DFT results

Within HISS, hexagonal SrPtP in No. 187 is found to have a computed electronic band gap of 0.0 eV.

L12 Ni3Co in Pm-3m was studied in HSE06, where its average DOS within approximately ±0.4 eV of the Fermi level equals 0.374 states/eV per atom, its spin polarization near E_F equals -42.00 % and its maximum local spin moment equals 2.159 Bohr magnetons. Experiment gives Ni3Co (Fm-3m) an ordered moment of 1.9 μB (for Co, neutron diffraction).

Within r²SCAN, trigonal TaTiC in No. 157 is found to have a density of 9.958 g/cm³, an average nearest-neighbor distance of 2.142 Å, a unit cell dimension a of 5.326 Å, a lattice parameter c of 4.905 Å and a ⟨d⟩ from the Ti site to its 3 NNs of 2.132 Å.

Within PBEsol, orthorhombic AlRhNiZn in No. 44 is found to have a unit cell dimension a of 4.141 Å, a lattice constant b of 4.143 Å, a lattice parameter c of 5.797 Å, a density of 8.480 g/cm³, an average nearest-neighbor distance of 2.527 Å and an avg. distance from Ni to its 8 NNs of 2.528 Å.

trigonal MgCdZn₄S₆ in No. 156 was studied in HSE06, where its computed electronic band gap equals 2.9 eV.

hexagonal NbTiRuC in No. 187 was studied in PBEsol, where its resistivity ρ at 300 K equals 54 micro-ohm cm.

Within r²SCAN, LaSc3Se4O4 in C2 is found to have an E_form of -2.6 eV atom⁻¹.

Within rev-vdW-DF2, BN in P-6m2 is found to have a mean atomic volume of 9 Å^3/atom. In the lab, BN (F-43m) shows a volume of 5.91 Å³/atom (diffraction).